## rock-salt SrO
PBEsol results
remark: without LO-TO splitting
highest optical phonon frequency at Γ: 206 1/cm
experiment: highest zone-centre phonon = 227 cm⁻¹ (infrared dielectric response)